Simulation summary

At the DFT (PBE) level, SnSb (P-6m2) shows a volume of 27.6 Å³ per atom. Measurements on SnSb (Fm-3m) find a volume of 28.79 Å³/atom (diffraction). At the DFT (PBEsol) level, monoclinic In2GeO2 (C2/c, #15) shows a density of 5.888 g/cm³, a mean distance to the nearest neighbour of 2.110 Å, a lattice constant a of 8.383 Å, a lattice constant b of 9.995 Å, a lattice constant c of 5.401 Å and a β of the conventional cell of 123.6 °. At the SevenNet-l3i5 (machine-learned potential) level, trigonal NbMoCN (P3m1, #156) (ordered P3m1 structure with 62% unlike-atom pairs) shows a volume of 10.8 Å³ per atom. At the DFT (PBE) level, Li3Sb (Fm-3m) (-1.2% biaxial strain in the (111) plane) shows a static dielectric constant of 21.4.